Computed values

Compound  Symmetry  Case  measured  Method  Remark  Result
CuSnSb  Pmn21, orthorhombic  -  -  DFT-r2SCAN  -  density of states N(E) averaged over approximately EF ± 0.2 eV 0.384 states/eV per atom; direction-averaged Drude plasma frequency 5.958 eV; mean ρ0 × λ over crystal directions 12.98 10⁻¹⁶ Ω m²
Zr4ZnInN2  P-6m2, hexagonal  -  -  DFT-HSE06  -  computed electronic band gap 0.0 eV
ZrSe2  P21/m  -  ZrSe2 (1T, P-3m1): band gap 1.2 eV  HISS  -  computed electronic band gap 1.6 eV
CdAlAsSe  R3m, rhombohedral  -3% biaxial strain in the (0001) plane  -  DFT-r2SCAN  -  lattice parameter along the a axis 3.997 angstrom; c-axis lattice parameter 21.13 angstrom; theoretical density 4.998 g/cm3; mean NN distance 2.461 angstrom; distance from selenium to the closest atom in its first coordination shell 2.411 angstrom; largest Se–ligand distance in the first coordination shell 2.631 angstrom
LaCo2Ge2  I4/mmm  -  -  mBEEF  doubtful: it includes the strain energy of another functional's geometry  heat of formation -0.6 eV/atom
MgHg3Se2Te2  Cmm2, orthorhombic  -  -  PET-OMAD-S (machine-learned potential)  without LO-TO splitting  highest Γ-point phonon frequency 279 1/cm
CuCNS  P63mc  +1% biaxial strain in the (10-10) plane, other dimensions held  -  DFT-r2SCAN  -  strain energy 1.822 meV per atom; ⟨σ∥⟩ (tension positive) 1.676 GPa
Mg2HfTiN4  P2/m  +1% uniaxial strain along [001]  -  PET-OMAD-S (machine-learned potential)  -  strain energy 1.327 meV per atom; σ (uniaxial, tension positive) 4.051 GPa